First-principles data

When GaAlAs2 (space group Pmc21) is calculated with DFT (LDA), the V/N is 22.3 Å3/atom.
We ran DFT-r2SCAN on MgScCu (space group Cmcm) and found that its V/N is 18.2 Å3/atom.
We ran DFT-r2SCAN on Ca3ZnAg2 (space group P4/mmm) and found that its theoretical density is 4.468 g/cm³, its average distance from each atom to its closest neighbor is 3.176 Å, its length of lattice vector a is 3.652 Å, its cell length c is 11.18 Å and its mean distance between the zinc site and the 8 closest atoms is 3.163 Å.
When LiRh2Mg (space group Fm-3m) is calculated with DFT-PBEsol, the E_f is -0.09 eV per atom.
When ordered Ga0.6In0.4As0.8Sb0.2 (space group Imm2) is calculated with DFT-HSE06, the E_f is -0.35 eV per atom.
We ran AM05 on BaMgO2 (space group P4/nmm) and found that its V/N is 15.0 Å3/atom.
We ran PET-MAD-S 1.6 (machine-learned potential) on InGaB3As5 (space group Cm) and found that its E_f is -0.02 eV per atom.
When In2Ga3Sb5 (space group R3m) is calculated with PET-MAD-S 1.6 (machine-learned potential), the V/N is 31.4 Å3/atom.
When LaYAl2 (space group P4/mmm) is calculated with HISS, the elastic stiffness coefficient c33 is 96.51 GPa, the elastic stiffness coefficient c44 is 66.63 GPa and the Poisson's ratio (Voigt–Reuss–Hill average) is 0.215.
We ran mBEEF on K2CdO2 (space group I4/mmm) and found that its V/N is 22.2 Å3/atom. Experimentally, K2CdO2 (Pbcn) has a volume of 19.20 Å³/atom (diffraction).
When ordered Ba0.5Ca0.5Mo2O4 (space group Amm2) (+3.6% [001] uniaxial strain, lateral dimensions fixed) is calculated with r2SCAN+SOC, the DOS near EF (about ±0.4 eV) is 0.318 states/eV per atom, the energy relative to the unstrained structure is 16.22 meV atom⁻¹ and the stress along the uniaxial loading direction (positive for tension) is 11.89 GPa.
When PtCu3 (space group Cmmm) is calculated with DFT (LDA), the V/N is 12.1 Å3/atom.